Ca3La2Ge3 (P6_3/mcm) was studied in r2SCAN meta-GGA, where its atomic volume equals 30.0 Å³ per atom.

Experimentally, Ba2FeMoO6 (Fm-3m) has a volume of 13.13 Å³/atom (diffraction). Ba2FeMoO6 (R-3m) was studied in r2SCAN meta-GGA, where its atomic volume equals 13.7 Å³ per atom.

Within r2SCAN+rVV10, BaSc2S4 (Cmcm) is found to have an atomic volume of 22.6 Å³ per atom.

Mg4TeSe3 (P6_3mc) was studied in r2SCANh, where its atomic volume equals 27.9 Å³ per atom.

Pb2LuSbO6 (R-3) was studied in r2SCAN meta-GGA, where its atomic volume equals 14.0 Å³ per atom.

Within r2SCAN meta-GGA, CuPtO2 (Pmmm) is found to have an atomic volume of 11.9 Å³ per atom.

Measurements on AuGa2 (Fm-3m) find a volume of 18.57 Å³/atom (diffraction). Within r2SCAN meta-GGA, fluorite-type AuGa2 is found to have an atomic volume of 18.9 Å³ per atom.

In the lab, TiCl3 (R-3) shows a volume of 24.04 Å³/atom (diffraction). titanium trichloride (P-1) was studied in r2SCAN+U, where its atomic volume equals 25.7 Å³ per atom.

Within HSE06+D3, MnNb2S4 (Pnnm) is found to have an atomic volume of 16.9 Å³ per atom.

Within r2SCAN meta-GGA, HfIr2Sn2Sb (P3m1) is found to have an atomic volume of 21.2 Å³ per atom.

Within r2SCANh, Ca2YNbO6 (P2_1/c) is found to have an atomic volume of 13.0 Å³ per atom.

TaNi2Be (Fm-3m) was studied in r2SCAN+rVV10, where its atomic volume equals 11.8 Å³ per atom.